At the hybrid DFT (HSE06) level, ordered In₀.₅Al₀.₅P₀.₅Sb₀.₅ in P4̄m2 shows a computed smallest valence-to-conduction band gap at the same k-point of 0.903 eV. At the B3LYP level, RbOH in P2₁/m (+1.6% biaxial strain in the (001) plane, other dimensions held) shows a computed smallest valence-to-conduction band gap at the same k-point of 4.870 eV. At the PBE0 level, SnSi₂O₆ in C2 (at 6 GPa) shows a computed smallest valence-to-conduction band gap at the same k-point of 6.128 eV. At the WC level, NaNbO₃ in Pm3̄m shows a computed smallest valence-to-conduction band gap at the same k-point of 2.384 eV. When NaNbO3 (Pbcm) is measured, the smallest direct gap is 4.45 eV (295 K, spectroscopic ellipsometry). At the DFT (PBEsol) level, K3RbSeTe4 in Imm2 shows a computed smallest valence-to-conduction band gap at the same k-point of 0.910 eV. According to B3LYP, ScGe2SbTe5 in P3m1 (-1.6% biaxial strain in the (0001) plane) (remark: doubtful: the step to a band edge, which was taken from another method's bands, may not hold here) has a computed smallest valence-to-conduction band gap at the same k-point of 1.145 eV. At the LAK level, 1T-SnS₂ shows a computed smallest valence-to-conduction band gap at the same k-point of 2.571 eV. In experiments on it, the smallest direct gap is 2.88 eV (CdI2 type, single crystal, forbidden direct transitions, optical absorption). According to HSEsol, PbFCl-type BaFCl has a computed smallest valence-to-conduction band gap at the same k-point of 6.700 eV. At the HSE06@PBE level, InCl in Cmcm shows a computed smallest valence-to-conduction band gap at the same k-point of 1.861 eV. According to HSE06@PBE, ordered AlSe₀.₇₅S₀.₂₅ in P3m1 has a computed smallest valence-to-conduction band gap at the same k-point of 3.048 eV. At the GW (G0W0@PBE) level, cubic LaAlO3 in Pm-3m (+1% biaxial strain in the (001) plane) shows a computed smallest valence-to-conduction band gap at the same k-point of 4.821 eV. In the lab, unstrained LaAlO3 (R-3c) shows a band gap of 5.6 eV (single crystal, optical measurement). According to HSE06@PBE, Hg3Bi2S2Cl8 in C2/m has a computed smallest valence-to-conduction band gap at the same k-point of 4.086 eV. In experiments on Hg3Bi2S2Cl8 (C2/m), the optical gap is 3.26 eV (at an unstated temperature, by optical measurement).